First-principles data

With r2SCAN0, we obtain for bct silicon (space group No. 139) (at 4 GPa) a theoretical lowest direct bandgap of 1.632 eV. As measured, Si (phase not stated) at ambient pressure has a smallest direct gap of 3.4 eV (4.2 K, at Γ point).
Calculations on titanium dioxide(B) (+1% uniaxial strain along [010]) with GFN1-xTB (tight binding) yield a theoretical lowest direct bandgap of 2.111 eV. In experiments on unstrained TiO2 (anatase, I41/amd), the smallest direct gap is 3.5 eV.
With DFT-LDA, we obtain for BeZn2SSe2 (space group No. 44) a theoretical lowest direct bandgap of 1.835 eV.
With HSE, we obtain for germanium carbide (space group No. 136) a theoretical lowest direct bandgap of 3.216 eV.
With HSE, we obtain for Mg5Se2Te3 (space group R3m) a theoretical lowest direct bandgap of 2.626 eV.
With r²SCAN, we obtain for InAl2As2Bi (space group P3m1) (on the lattice of InAl2As2Sb) a theoretical lowest direct bandgap of 0.226 eV.
With HLE16, we obtain for Sc2GaN3 (space group No. 139) (at 9 GPa) a theoretical lowest direct bandgap of 0.800 eV.
With rSCAN, we obtain for HfAuGa (space group No. 216) (+3% biaxial strain in the (001) plane) a theoretical lowest direct bandgap of 0.907 eV.
Calculations on Ba2MgO3 (space group Immm) with mBEEF yield a theoretical lowest direct bandgap of 2.756 eV.
With evGW@r2SCAN, we obtain for ordered CdS0.5Se0.5 (space group No. 115) (+4.5% biaxial strain in the (110) plane, other dimensions held) a theoretical lowest direct bandgap of 1.495 eV.
With M06-2X, we obtain for BaSrAuBi (space group F-43m) a theoretical lowest direct bandgap of 2.918 eV.
Calculations on ordered Hg0.5Zn0.5S (space group No. 31) with r2SCAN+SOC yield a theoretical lowest direct bandgap of 0.883 eV.
Calculations on fluorite-type SrCl2 (space group Fm-3m) (-1.5% biaxial strain in the (001) plane) with HSE06@PBE yield a theoretical lowest direct bandgap of 6.769 eV. Experiment gives unstrained SrCl2 (Fm-3m) a band gap of 7.5 eV.
Calculations on CO2 (space group Pa-3) (at 6 GPa) with DD-RSH-CAM yield a theoretical lowest direct bandgap of 12.43 eV.
Calculations on ordered Sn0.125Ge0.25Si0.625 (space group No. 121) with HSE yield a theoretical lowest direct bandgap of 1.054 eV.
With PBEsol+U, we obtain for lithium niobate-type zinc metagermanate (+2% uniaxial strain along [11-20]) a theoretical lowest direct bandgap of 1.989 eV.
With r²SCAN, we obtain for Sr3PbO4 (space group No. 38) (+3% biaxial strain in the (100) plane) a theoretical lowest direct bandgap of 2.428 eV.
With SOGGA11-X, we obtain for TiSnS4 (space group No. 164) (+0.75% biaxial strain in the (0001) plane) a theoretical lowest direct bandgap of 3.080 eV.
With HSE, we obtain for wolframite-type magnesium tungstate (+1% biaxial strain in the (001) plane) a theoretical lowest direct bandgap of 5.020 eV, a strain energy of 1.667 meV atom⁻¹ and an average of the two in-plane principal stresses (tension taken as positive) of 2.422 GPa. Experimentally, unstrained MgWO4 (P2/c) has a band gap of 4.95 eV (77 K, excitation threshold of thermally stimulated luminescence).
With HSE, we obtain for YVN2 (space group No. 166) (on the lattice of YTaN2) (remark: doubtful: the cell isn't fully relaxed) a theoretical lowest direct bandgap of 0.539 eV.
Calculations on CsScS2 (space group R-3m) with B3LYP yield a theoretical lowest direct bandgap of 3.849 eV.
With WC, we obtain for Pb5S4Te (space group R-3m) (+2% biaxial strain in the (11-20) plane, other dimensions held) a theoretical lowest direct bandgap of 0.569 eV.
With vdW-DF3-opt1, we obtain for AuAlSiSe4 (space group No. 82) a theoretical lowest direct bandgap of 1.435 eV.
Calculations on chalcopyrite beryllium silicon nitride (at 2.5 GPa) with optB86b-vdW yield a theoretical lowest direct bandgap of 3.639 eV.